We ran Slack's formula on r2SCAN's elastic constants on monoclinic Li2PdO3 (lithium palladium oxide) (space group C2/m, no. 12) and found that its Slack-model lattice thermal conductivity κL at 300 K is 8.9 W/m-K.
We ran HSE06 on orthorhombic ordered Mg0.8Zn0.2Se (space group Cmc2_1, no. 36) and found that its calculated energy gap is 3.40 eV.
When Zr2N2Se (space group P63/mmc) is calculated with full matrix elements in PBEsol, on HSE06's bands, the hole mobility calculated with full matrix elements is 170 cm² V⁻¹ s⁻¹.
When the (30-31) hexagonal intermetallic BaAg3Cd2 surface (space group P6/mmm, no. 191) is calculated with r2SCAN, the work function is 3.23 eV.
When tetragonal PbLa2Te4 (lead lanthanum telluride) (space group I-42d, no. 122) is calculated with r2SCAN+rVV10, the shear modulus G is 23 GPa and the Young's modulus is 60 GPa.
When SrZrO3 (space group Pnma) is calculated with HSE06, with r2SCAN's spin-orbit correction, the calculated bandgap of the photodiode absorber is 5.30 eV.
When orthorhombic intermetallic YNiAg (space group Cmcm, no. 63) is calculated with r2SCAN, with independent particles, the extinction coefficient κ of the film at a wavelength of 193 nm is 1.54 and the real part of the film's complex refractive index at 193 nm is 1.16.
When the (21-30) surface of hexagonal Sm3TiSb5 (samarium titanium antimonide) (space group P6_3/mcm, no. 193) is calculated with r2SCAN, the surface energy γ is 0.65 J/m2.
We ran PBEsol on orthorhombic Sc5SbSe4 (space group Immm, no. 71) and found that its shear modulus G is 43 GPa and its Young's modulus is 111 GPa.
When CoSn (space group P6/mmm) is calculated with PBEsol, the density ρ is 9.00 g cm⁻³, the ΔE vs. competing phases is -41 meV per atom and the N(EF) is 0.49 per eV per atom.
When EuGd2Te4 (space group Pnma) is calculated with HSE06, the calculated direct gap Eg^dir is 1.37 eV.
We ran r2SCAN+rVV10 on orthorhombic K2Zn5As4 (potassium zinc arsenide) (space group Cmcm, no. 63) and found that its enthalpy of formation is -0.44 eV/atom.
We ran r2SCAN on the (081) surface of orthorhombic Ta4NbB6 (tantalum niobium boride) (space group Cmmm, no. 65) and found that its work function is 4.66 eV.
We ran r2SCAN on monoclinic Ca3WO6 (tricalcium tungstate) (space group P2_1/c, no. 14) and found that its calculated energy gap is 3.63 eV. As measured, Ca3WO6 (P21/c) has a band gap of 3.6 eV (powder, diffuse reflectance).
When tetragonal Ga2MgSiN4 (space group I-42m, no. 121) is calculated with r2SCAN, the lattice contribution to the thermal conductivity along a at 300 K (Boltzmann transport, r2SCAN functional) is 88.92 W/m-K, the phonon thermal conductivity along b at 300 K from r²SCAN Boltzmann transport calculations is 88.92 W/m-K, the lattice thermal conductivity κL in the c direction at 300 K from the phonon BTE with the r2SCAN functional is 80.89 W/m-K, the phonon mean free path at 50% cumulative lattice thermal conductivity at 300 K (BTE, r2SCAN) is 295.2 nm, the isotopically pure average lattice thermal conductivity at 300 K (r2SCAN, BTE) is 92.15 W/m-K and the four-phonon scattering rate of heat-carrying phonons normalized to their total rate at 300 K (Boltzmann equation, r2SCAN functional) is 2.0 %.
We ran HSE06 on orthorhombic La3InTe6 (lanthanum indium telluride) (space group Pnnm, no. 58) and found that its calculated energy gap is 0.84 eV.
When TlCaZrF7 (space group Cmcm) is calculated with r2SCAN, the density ρ is 4.76 g cm⁻³, the ΔE vs. competing phases is 2 meV per atom and the cohesive energy per atom is 5.32 eV/atom.
We ran r2SCAN on the (061) surface of orthorhombic Th2Au3Al4Si2 (thorium gold aluminum silicide) (space group Cmmm, no. 65) and found that its surface energy γ is 1.39 J/m2.
When In4Se3S (space group Cm) (temperature: 600, bands: hse06, carriers: holes, doping: 19) is calculated with perturbation theory (r2SCAN), the high-frequency dielectric constant used as input to AMSET is 7.0.
When Sc2Se3 (space group Fddd) is calculated with r2SCAN+rVV10, the shear modulus G is 37 GPa and the Young's modulus is 90 GPa.
When orthorhombic intermetallic V6Mo5Al (space group Immm, no. 71) is calculated with r2SCAN, the cell volume per atom is 14.3 Å^3/atom.
We ran r2SCAN on rhombohedral praseodymium aluminate and found that its shear modulus G is 125 GPa and its Young's modulus is 311 GPa.
We ran r2SCAN+rVV10 on the (110) cubic ordered Cd0.75Zn0.25Se surface (space group P-43m, no. 215) and found that its surface energy γ is 0.49 J/m2.
When trigonal ordered AgIn0.5Ga0.5O2 (space group P-3m1, no. 164) is calculated with AMSET (on r2SCAN's bands), the electron mobility in the photodiode is 212.7 cm² V⁻¹ s⁻¹ and the hole mobility in the photodiode is 11.6 cm² V⁻¹ s⁻¹.
We ran r2SCAN on tetragonal intermetallic RuIr3 (space group I4/mmm, no. 139) and found that its cell volume per atom is 14.0 Å^3/atom.
We ran r2SCAN+rVV10 on orthorhombic Na2PtSe2 (sodium platinum selenide) (space group Cmc2_1, no. 36) and found that its maximum directional lattice thermal conductivity at 300 K from the Boltzmann transport equation with r2SCAN is 4.82 W/m-K.
When monoclinic CsCuAu2S2 (cesium copper gold sulfide) (space group C2/m, no. 12) is calculated with r2SCAN+rVV10, the density ρ is 6.65 g cm⁻³, the ΔE vs. competing phases is 10 meV per atom and the cohesive energy per atom is 3.64 eV/atom.
When hexagonal intermetallic YGa2 (space group P6/mmm, no. 191) (element: Ga) is calculated with r2SCAN, harmonic, the r2SCAN rms vibrational amplitude of Ga per Cartesian direction at 298 K is 0.100 angstrom.
When LaRh3Ge2 (space group P63/mmc) is calculated with r2SCAN, the line resistivity at 8 nm linewidth and 300 K (square cross-section, r2SCAN with any spin-orbit coupling correction) is 38.6 μΩ-cm, the electron transport relaxation time τtr at 300 K (Drude model, r2SCAN, incl. any SOC correction) is 7.7 fs, the ρph(77 K) from Ziman's formula (r2SCAN, with any SOC correction) is 6.32 μΩ-cm, the plasma energy ħω_p (r2SCAN) is 4.49 eV, the d ln ρe-ph/dT at T = 300 K (r2SCAN, SOC-corrected where applicable) is 0.348 % per K and the resistivity anisotropy ρ_max/ρ_min (r2SCAN, with any spin-orbit correction) is 2.25.
When rhombohedral Sr3Cr2O8 (strontium chromium oxide) (space group R-3m, no. 166) is calculated with r2SCAN, the density ρ is 4.57 g cm⁻³, the ΔE vs. competing phases is -16 meV per atom and the N(EF) is 0.20 per eV per atom.
We ran r2SCAN on wolframite-type magnesium tungstate and found that its highest Γ-point phonon frequency without LO–TO splitting is 921 cm-1, its position of the strongest Raman peak between 120 and 400 cm⁻¹ is 360 cm-1, its Raman efficiency of the most intense line between 120 and 400 cm⁻¹ is 101.5 10⁻⁹ per cm and steradian, its Raman area ratio A_peak/A_total (strongest peak within 120–400 cm⁻¹ over full spectrum) is 9 % and its Raman efficiency summed over all non-longitudinal modes between 120 and 400 cm⁻¹ is 240.2 10⁻⁹ per cm and steradian. Experiment gives MgWO4 (P2/c) a highest zone-centre phonon of 917 cm⁻¹ (Raman spectroscopy).
We ran strained cells' levels (r2SCAN, without spin-orbit coupling) on KAlSb4 (space group Pnma) and found that its hole deformation potential Ξh is 2.7 eV.